Computed values

In the lab, SrBiO3 (P21/c) shows a volume of 15.38 Å³/atom (diffraction).
Task: estimate the GGA-PBEsol result for SrBiO3 [P21/c, #14].
Answer: V/N 15 Å3/atom